Computed values

r2SCAN gives orthorhombic Ga₂PAs (space group Pmn2₁) (under biaxial strain of +2% in the (001) plane, other dimensions fixed) (remark: doubtful) an average electronic part of the relative permittivity of 10.80 and an orientationally averaged refractive index in the long-wavelength limit of 3.286.
When unstrained SnO2 (rutile, P42/mnm) is measured, the electronic permittivity is 4. PBE+D3(BJ) predicts that hexagonal SnO₂ (tin oxide) (space group P6₃mc) (+4.5% equibiaxial strain in (0001)) (remark: doubtful) has an average electronic part of the relative permittivity of 5.955.
PBE predicts that trigonal YScGaN₃ (yttrium scandium gallium nitride) (space group P3m1) has an average electronic part of the relative permittivity of 9.576 and an orientationally averaged refractive index in the long-wavelength limit of 3.094.
In experiments on unstrained GeO2 (P42/mnm), the electronic permittivity is 4.4 (along c). In experiments on unstrained GeO2 (tetragonal, rutile, P42/mnm), the refractive index is 2.05. PBE predicts that argutite (GeO₂) (+0.5% equibiaxial strain in (001)) (remark: doubtful) has an average electronic part of the relative permittivity of 4.587 and an orientationally averaged refractive index in the long-wavelength limit of 2.142.
PBE predicts that NaCl-type CaTe has an average electronic part of the relative permittivity of 6.607, an orientationally averaged refractive index in the long-wavelength limit of 2.571 and a birefringence Δn (ne − no) of 0.000.
Experiment gives unstrained Si3N4 (amorphous) an electronic permittivity of 3.8. r2SCAN gives willemite-II Si₃N₄ (space group I4̄3d) (-1% equibiaxial strain in (001)) an average electronic part of the relative permittivity of 4.377.
PBE+D3(BJ) gives Sn2S3Se (space group Cm) (remark: doubtful) an average electronic part of the relative permittivity of 9.112 and an orientationally averaged refractive index in the long-wavelength limit of 3.019.
In the lab, GaN (P63mc) shows an electronic permittivity of 5.4 (wurtzite) and a refractive index of 2.4 (wurtzite, at 555 nm, 300 K). RPBE gives wurtzite GaN (space group P6₃mc) an average electronic part of the relative permittivity of 5.730, an orientationally averaged refractive index in the long-wavelength limit of 2.394 and a birefringence Δn (ne − no) of 0.042.
PBE gives rhombohedral YInN₂ (yttrium indium nitride) (space group R3̄m) (remark: doubtful) an average electronic part of the relative permittivity of 9.964 and an orientationally averaged refractive index in the long-wavelength limit of 3.157.
LDA predicts that tetragonal Al₄PAsSb₂ (space group I4̄) (remark: doubtful) has an average electronic part of the relative permittivity of 10.67 and an orientationally averaged refractive index in the long-wavelength limit of 3.267.
In experiments on unstrained Sb2S3 (Pnma), the electronic permittivity is 9.5 (along c, 320 K, infrared reflectance). In experiments on unstrained Sb2S3 (stibnite, Pnma), the refractive index is 4.49 (single crystal, at 589 nm, smaller of two measured principal indices). PBE+D3(BJ) gives stibnite (Sb2S3) (space group Pnma) (on the lattice of Sb2Se3) (remark: doubtful) an average electronic part of the relative permittivity of 11.74 and an orientationally averaged refractive index in the long-wavelength limit of 3.427.
PBEsol gives cubic Na₂Cd₃Se₄ (sodium cadmium selenide) (space group P4̄3m) (remark: doubtful) an average electronic part of the relative permittivity of 6.524.